Hf3Nb2Ga3 (P63/mcm): theory against experiment

Lattice constant c. Calculations give 5.341 Å with LDA. Experiment gives 5.447 Å (diffraction).

Lattice constant a. Calculations give 7.777 Å with LDA. In the lab it is 7.879 Å (diffraction).

Volume. Calculations give 18.36 Å³/atom with r2SCAN, 17.49 Å³/atom with LDA, 18.62 Å³/atom with PBE and 18.7 Å³/atom with PET-OMat-S (machine-learned potential). In the lab it is 18.30 Å³/atom (diffraction).